DFT results

YZr$_{3}$Ir$_{2}$ (space group Pmc2$_{1}$), (010) facet by r2SCAN => surface energy γ 1.41 J/m²
SmTh3Pt12 (space group P4/mmm) by r2SCAN => bulk elastic modulus 187 GPa
Pb4TiO6 (space group Cc), (010) surface by r2SCAN => surface energy γ 0.36 J/m²
trinickel disulfide (space group R32) by r2SCAN => bulk elastic modulus 139 GPa
tetragonal barium tungstate by r2SCAN, of the electrons alone, at long wavelengths => refractive index (RI) 1.808, birefringence magnitude 0.000; vs lab value: refractive index 1.84
Rh$_{4}$Zn$_{3}$Sb (space group Im$\bar{3}$m) by r2SCAN => G 85 GPa, elastic modulus 223 GPa
Ag2HgSnTe4 (space group I-4), (110) surface by r2SCAN+rVV10 => surface energy γ 0.41 J/m²
rhombohedral bismuth(III) telluride (space group R$\bar{3}$m) by AMSET without the carriers' screening of phonons (r2SCAN's bands fitted to HSE06's, with spin-orbit coupling) => S (AMSET, n$_{e}$ = 10¹⁹ cm⁻³, T = 900 K) -74 uV/K, Fröhlich scattering rate for electrons in the pristine material at 900 K 93.6 per ps, POP share of the total electron scattering rate at 900 K (pure crystal) 84 %, electrical conductivity at an electron concentration of 10¹⁹ cm⁻³ and 900 K (AMSET) 491 S/cm